{"compound": "IrGe", "space_group": "P213, cubic", "method": "MACE-MPA-0 (machine-learned potential)", "lowest zone-center optical phonon frequency (negative if imaginary) [cm-1]": 64.36}
{"compound": "IrNi2MgB", "space_group": "P4/mmm", "system": "on the lattice of IrNi2InB", "method": "PBEsol", "net magnetization [μ_B/atom]": 0.00}
{"compound": "Sr2Zn3Ge", "space_group": "R-3m, rhombohedral", "method": "PBEsol", "formation energy from the elements [eV per atom]": -0.27}
{"compound": "AgBiSF2", "space_group": "Cmcm, orthorhombic", "method": "LDA", "formation energy from the elements [eV per atom]": -1.44}
{"compound": "Mg2ScSn", "space_group": "P4/mmm, tetragonal", "system": "-1.2% biaxial strain parallel to (001)", "method": "r2SCAN", "cell volume per atom [A^3/atom]": 21.3}
{"compound": "Ta2Pb", "space_group": "I4/mmm, tetragonal", "system": "-2.4% biaxial strain parallel to (110)", "method": "HSE06", "remark": "without LO-TO splitting", "highest Γ-point phonon frequency [cm-1]": 183}
{"compound": "BClBrI", "space_group": "P21/m, monoclinic", "system": "at 2 GPa", "method": "HSE06+D3", "calculated lowest direct bandgap [eV]": 4.301}
{"compound": "CaPb2Br5Cl", "space_group": "Cm", "method": "r2SCAN+rVV10", "electron effective mass m* [m_0]": 0.57}
{"compound": "MgGa3", "space_group": "P4/mmm, tetragonal", "method": "AM05", "D(E) averaged from about 0.2 eV below to about 0.2 eV above E_F [states/eV per atom]": 0.350, "mean magnitude of the group velocity on the Fermi surface [10⁵ m/s]": 12.72}
{"compound": "InB4N5", "space_group": "I-4m2, tetragonal", "method": "GFN1-xTB (tight binding)", "lowest zone-center optical phonon frequency (negative if imaginary) [cm-1]": 116.7}
{"compound": "BaGa4Zn3", "space_group": "P4/mmm, tetragonal", "method": "AM05", "cell volume per atom [A^3/atom]": 19.8}
{"compound": "ZnSnO3", "space_group": "Amm2", "method": "mBJ", "electron effective mass m* [m_0]": 0.41}
{"compound": "YScIn2N4", "space_group": "I-4m2, tetragonal", "system": "under biaxial strain of +4.5% in the (001) plane, other dimensions fixed", "method": "r2SCAN", "calculated lowest direct bandgap [eV]": 1.399}
{"compound": "Ga4AsP3", "space_group": "Cm", "method": "PET-OMAD-S (machine-learned potential)", "bulk modulus [GPa]": 75}
{"compound": "V2Co", "space_group": "I4/mcm, tetragonal", "system": "in the Ta2Co lattice", "method": "HSE03", "remark": "without LO-TO splitting", "highest Γ-point phonon frequency [cm-1]": 252}
{"compound": "3R-copper aluminum oxide", "system": "[11-20] axis strained uniaxially by +0.8%", "method": "r2SCAN+D4", "static relative permittivity": 9.0, "measured": "unstrained CuAlO2 (R-3m): static permittivity 5.5 (single crystal, along c, polarized infrared reflectance)"}
{"compound": "NbAl", "space_group": "Cmcm", "method": "HSEsol", "remark": "without LO-TO splitting", "highest Γ-point phonon frequency [cm-1]": 486}
{"compound": "ordered TaSi0.5Ge0.5", "space_group": "P2/m, monoclinic", "method": "HSE06", "calculated band gap [eV]": 0.00}
{"compound": "Y2N", "space_group": "R-3m, rhombohedral", "method": "r2SCAN", "D(E) averaged from about 0.2 eV below to about 0.2 eV above E_F [states/eV per atom]": 0.651, "mean magnitude of the group velocity on the Fermi surface [10⁵ m/s]": 3.469, "intraband plasma frequency ω_p (isotropic average) [eV]": 3.432, "Drude ħω_p (ab-plane component) [eV]": 3.935, "c-axis Drude plasma frequency [eV]": 2.088, "direction-averaged ρλ [10⁻¹⁶ Ω m²]": 16.27}
{"compound": "Ba2H2O2ClBr", "space_group": "P3m1, trigonal", "method": "r2SCAN+rVV10", "remark": "doubtful: it includes the strain energy of another functional's geometry", "formation energy from the elements [eV per atom]": -2.34}
{"compound": "HfZrTiSSe5", "space_group": "P1, triclinic", "method": "BEEF-vdW", "formation energy from the elements [eV per atom]": -1.29}
{"compound": "KLiPdCl6", "space_group": "P312", "system": "-1.6% biaxial strain in the (11-20) plane", "method": "PBEsol", "static relative permittivity": 6.4}
{"compound": "Ge9C", "space_group": "R3m, rhombohedral", "system": "[0001] axis strained uniaxially by -1.6%", "method": "r2SCAN", "D(E) averaged from about 0.2 eV below to about 0.2 eV above E_F [states/eV per atom]": 0.066, "E_strain [meV per atom]": 2.982, "σ_uniaxial (tensile > 0) [GPa]": -2.883}
{"compound": "Ga2GeTe", "space_group": "I-42d, tetragonal", "system": "under biaxial strain of +3% in the (001) plane, other dimensions fixed", "method": "r2SCAN", "lowest zone-center optical phonon frequency (negative if imaginary) [cm-1]": 64.49}